Calculated properties

HSE06 gives AcSBr (No. 216) a calculated direct band gap of 4.23 eV.
r2SCAN gives CaPd₆Bi (No. 139) a mass per unit volume of 10.73 g/cm³, a decomposition energy (negative if stable) of 37 meV atom⁻¹, an atomization energy per atom of 4.00 eV per atom and a DOS(EF) of 0.52 per eV per atom.
r2SCAN predicts that the CN-functionalized carbon face of −2.3%-strained 3C-SiC(111) has an ionisation potential Ip of 11.6 eV and an electron affinity of 10.1 eV.
r2SCAN predicts that NaAcSe₂ (No. 166) has a cell volume per atom of 30.5 Å³/atom.
r2SCAN+rVV10 gives CsSrAl₅Sn (No. 129) a cell volume per atom of 26.2 Å³/atom.
HSE06 gives SrBiS₂F (No. 129) a calculated Eg of 1.22 eV. When SrBiS2F (P4/nmm) is measured, the band gap is 1.07 eV (tetragonal layered, powder, optical absorption).
r2SCAN predicts that Cs₂PbBr₄ (No. 139) has a calculated Eg of 2.57 eV.
r2SCAN gives Ho₂Ni₂Bi₃Sb (No. 99) (remark: 4f levels left out) a calculated Eg of 0.00 eV.
PET-MAD corrected by r2SCAN, by classical dynamics predicts that TlCdHfF7 (Cmcm) (remark: an upper limit) has a log₁₀ F tracer diffusivity (or upper bound) in the defect-free crystal at 800 K from MD with a DFT-corrected potential of -6.40 cm²/s and a logarithm of the fluorine ion conductivity (or its upper limit) in the pristine crystal at 800 K of -1.90 log₁₀ of S/cm.
BEEF-vdW gives Li₁₁Ir₇Pt₄Ga₂₂ (No. 12) a heat of formation of -0.50 eV per atom.
r2SCAN predicts that TlPbLaF₆ (No. 174) has a cell volume per atom of 16.2 Å³/atom.
r2SCAN predicts that Ti₂Ni₂In (No. 127) has a heat of formation of -0.44 eV per atom.